Within PBE, Mn substituting for Ni (site 1 of 2) in CoNi3Si8 in Cmmm (1 in 6) is found to have a near-Fermi-level density of states (DOS, window half-width ≈ 0.4 eV) of 0.253 states/eV per atom.
The (11-20) surface plane of rhombohedral SnPbSTe in #160 (8.6 Å thick film) was studied in WC, where its electron affinity (EA) equals 3.70 eV.
Within PBEsol, the (100) surface plane of monoclinic Pd2PtCo3O6 (palladium platinum cobalt oxide) in #12 (4.9 Å thick film) is found to have an average nearest-neighbour interatomic distance of 1.887 Å, a separation of the film's two opposite outermost atomic planes of 3.568 Å and a separation of the closest pair of atoms of 1.836 Å.
Within PET-OMAD-S+D3(BJ) (machine-learned potential), orthorhombic CsCNS in #62 is found to have an atomic volume of 24.0 A^3/atom. Experimentally, it has a volume of 26.31 Å³/atom (diffraction).
The (010) surface plane of ferroelectric NaNO2 (5.4 Å thick film) was studied in PBEsol, where its ionization potential (IP) equals 6.36 eV.
Within PBE, the (11-20) surface plane of trigonal Ga2NP in #156 (5.3 Å thick film) is found to have a surface energy γ of 0.54 J/m².
An ultrathin sheet of orthorhombic ScHO2 in #36 (1L nanosheet) was studied in r2SCAN+D3(BJ), where its vertical distance between the top and bottom atoms equals 6.291 Å, its cell parameter a equals 3.266 Å and its lattice parameter b equals 4.003 Å.
The (001) surface of LiAlO2 in P41212 (9.4 Å film) was studied in HSE06@PBE, where its electron affinity (EA) equals 2.15 eV.
Within PBEsol, rhombohedral HgCdSSe in #160 is found to have an atomic volume of 26.8 A^3/atom.
Within HSEsol, a N dopant on a C site (NC) in tetragonal Y2CsCAs in #99 (1 of 6 replaced) is found to have a calculated largest E_g near the Fermi energy of 0.741 eV, a calculated ε(lowest unoccupied) − ε(highest occupied) of 0.157 eV and a largest on-site spin moment of 0.073 μ_B.
Within HSE06, an ultrathin sheet of BiSbSeTe2 (remark: doubtful) is found to have an electron affinity (EA) of 4.52 eV.
Within PBE, a neutral vacant Mg site (VMg) in rhombohedral ordered Mg0.5Zn0.5O in #166 (supercell of 32 atoms) (remark: doubtful: the moment doesn't fit the electron count, so bands are partly filled on this k-mesh) is found to have a total magnetic moment per cell of 0.588 μ_B and a largest on-site spin moment of 0.100 μ_B.
A B dopant on a Ga site (BGa) in luzonite-type Al0.25Ga0.75As (1 of 12 replaced) was studied in PET-OMAD-S (machine-learned potential), where its ΔE_sub equals 1.37 eV.
Within SCAN, a neutral Si-on-P antisite (SiP) (site 1 of 3) in a sheet of SiP (supercell of 36 atoms, under phosphorus-rich conditions) (remark: doubtful: it includes the strain energy of another functional's geometry) is found to have a formation energy of 2.38 eV.
Within LDA, Ag2As2S3Te2Se in Cm is found to have a near-Fermi-level density of states (DOS, window half-width ≈ 0.4 eV) of 0.277 states/eV per atom.
Within PBEsol, orthorhombic Ge3Si2C in #44 is found to have a near-Fermi-level density of states (DOS, window half-width ≈ 0.4 eV) of 0.072 states/eV per atom.
The (010) surface plane of orthorhombic ordered PdGe0.5Si0.5 in #31 (11.6 Å thick film) was studied in PBEsol (remark: doubtful: it includes the strain energy of another functional's geometry), where its surface energy γ equals 1.50 J/m².
orthorhombic Ru2NbVO8 (ruthenium niobium vanadium oxide) in #71 was studied in r2SCAN (remark: doubtful), where its ΔH_f equals -1.97 eV/atom.
Within PBEsol, the (010) surface of ZrTi3N4 in C2/m (7.6 Å film) is found to have an average nearest-neighbour interatomic distance of 2.022 Å, a separation of the film's two opposite outermost atomic planes of 6.069 Å and a separation of the closest pair of atoms of 1.933 Å.
A neutral Te vacancy (site 1 of 6) in a sheet of Bi3SbTe6 (20-atom cell) was studied in HSE03, where its calculated largest E_g near the Fermi energy equals 0.749 eV and its calculated ε(lowest unoccupied) − ε(highest occupied) equals 0.749 eV.
Within PBE, CsRb3Se6 in Cm is found to have an atomic volume of 36.6 A^3/atom.
The (11-20) surface plane of trigonal AlIn2P2As in #156 (8.3 Å thick film) was studied in HSEsol, where its calculated band-gap energy equals 1.99 eV.
orthorhombic In3PAs2 in #44 was studied in SevenNet-0 (machine-learned potential), where its bulk modulus B_0 equals 46 GPa.
WCrS2Se2 in P3m1 (under -2% of biaxial strain in the (0001) plane) was studied in PBE+D3(BJ), where its cell parameter a equals 3.097 Å and its unit-cell parameter c equals 12.41 Å.